Computed values

compound  space group  system  theory  remark  result  expt.
CsPt2Ge2  I4/mmm  (001) surface  DFT (r2SCAN)  -  E_surf 0.31 J m-2  -
orthorhombic thorium telluride ThTe2  #62  (102) facet  r2SCAN+rVV10  -  E_surf 0.64 J m-2  -
BaNiGe  Pnma  (001) surface, no spin  DFT (r2SCAN)  -  E_surf 0.56 J m-2  -
rhombohedral barium yttrium sulfide BaYS2  #166  -  DFT (r2SCAN)  -  theoretical bandgap 0.00 eV  -
Hf5AlGe3  P63/mcm  -  DFT (r2SCAN)  -  mean atomic volume 18.4 Å3/atom  -
HgBe2F6  C2/c  -  hybrid DFT (HSE06)  -  theoretical bandgap 5.10 eV  -
crystal of GaP with zinc doping of 10^16.75 per cm³, thermally annealed at 550 °C following 850 °C growth at anion share 0.3 under hydrogen at 10^−1 bar  -  -  HSE (33% exact exchange) defect energies in mass action  -  log10 of the p-type carrier density in 1/cm³ 16.73; log₁₀ solid solubility (cm⁻³) 19.10; supersaturation (μ − μ_sat) -0.982 eV  -
rhombohedral barium yttrium oxide Ba3Y4O9  #146  -  DFT (r2SCAN)  -  formation energy from the elements -3.47 eV atom⁻¹  -
trigonal lithium yttrium bromide LiY3Br2  #164  face: (0 0 1)  r2SCAN, with faces that a learned potential relaxed and DFT didn't  -  E_f (5 nm NP, from slabs relaxed by MLIP, not DFT) -0.854 eV atom⁻¹  -
tetragonal lanthanum platinum silicide LaPt2Si2  #129  (111) facet  DFT (r2SCAN)  -  E_surf 1.32 J m-2  -
RbBa3(N3)Te3  P2/m  -  hybrid DFT (HSE06)  -  theoretical bandgap 2.49 eV  -
InI  Fm-3m  -  DD-r2SCANH with spin-orbit coupling  -  theoretical bandgap 1.98 eV  -
cubic strontium yttrium oxide SrY2O4  #227  -  DFT (r2SCAN)  -  formation energy from the elements -3.60 eV atom⁻¹  -
In4P3As on +0.1%-strained InAs (cation first)  -  -  DFT (PBEsol)  -  barrier strain magnitude 2.75 %  -
La–GaP(110) junction with its 2-plane AlP interlayer terminated by H on the La side  -  -  DFT (PBEsol)  -  log10 of the gap-state density at midgap 13.72 per eV and cm²; interface separation work (W_sep) 2.17 J m-2  -
monoclinic copper zirconium bromide Cu2ZrBr6  #5  -  r2SCAN+rVV10  -  formation energy from the elements -1.01 eV atom⁻¹  -
orthorhombic TlSbF8  #65  -  r2SCAN, averaged at 300 K  -  mean hole effective mass mh* 4.75 m_0  -
B(tBu)(SMe)2, 280 °C  -  -  Ours   (PBE-D3)  -  ETS on oxide 0.28 eV; reaction energy on the oxide surface -0.53 eV; log10 of the selectivity toward oxide 1.00; log10 hole-coating exposure (Pa·s) 5.10  -
orthorhombic barium tungsten oxide Ba2WO5  #62  -  DFT (r2SCAN)  -  theoretical bandgap 3.25 eV  band gap = 3.9 eV (powder, UV-vis diffuse reflectance)
Au in a dilute Rh–Au alloy at 750 °C and +1.5 GPa  -  -  VASP (PBE)  positive pressure is hydrostatic tension  barrier height of the exchange jump 1.12 eV; attempt frequency (ν*) 2.63 THz; activation energy Q for solute diffusion 3.22 eV; log10 of the solute diffusion coefficient in cm²/s -17.33  -
RaBaO2  P4/mmm  -  DFT (r2SCAN)  -  formation energy from the elements -2.63 eV atom⁻¹  -
GaInAsSb (ε = −2%)  -  -  DFT (PBEsol)  -  energy relative to the constituent binaries 62.0 meV atom⁻¹  -
tetragonal CuKrBr  #129  (001) facet, alternative termination  r2SCAN+D4  -  E_surf 0.07 J m-2  -
hexagonal indium zirconium nitride InZr4N3  #187  NSP calculation  DFT (r2SCAN)  -  crystallographic density Dx 7.31 g cm⁻³; crystal binding energy relative to isolated atoms 6.47 eV atom⁻¹; density of states at the Fermi energy 0.145 per eV per atom  -
Sr defect in Ga18In18N36 (layer thickness 10 nm)  -  -  VASP (PBE)  -  trap energy ET − EV 0.4292 eV; decimal logarithm of the non-radiative Shockley–Read–Hall lifetime -4.28 s; base-10 logarithm of the internal quantum efficiency at 10 A·cm⁻² 1.90 %  -
Sb2O3(OH)  P1  -  DFT (r2SCAN)  -  magnetization M 0.00 μB/atom  -
cubic Ba3Ir4Sn4 intermetallic  #217  (110) facet, alternative termination  r2SCAN+rVV10  -  E_surf 1.17 J m-2  -
vacancy-ordered double perovskite Rb2TeBr6  Fm-3m  -  r2SCAN+rVV10  -  magnetization M 0.00 μB/atom  -
monoclinic zirconium ruthenium palladium phosphide Zr2RuPdP2  #11  -  DFT (r2SCAN)  -  magnetization M 0.00 μB/atom  -
trigonal lead cadmium fluoride PbCd2F6  #162  -  r2SCAN+rVV10  -  effective mass of electrons 0.69 m_0  -
cubic LaAu intermetallic  #221  -  DFT (PBE)  -  crystallographic density Dx 10.27 g cm⁻³; crystal binding energy relative to isolated atoms 4.42 eV atom⁻¹; density of states at the Fermi energy 0.90 per eV per atom  -
InSnF3  P212121  (110) surface, against: Si  r2SCAN+rVV10  -  semilocal IP 5.63 eV; CBM depth below vacuum (semi-local functional) 3.32 eV  -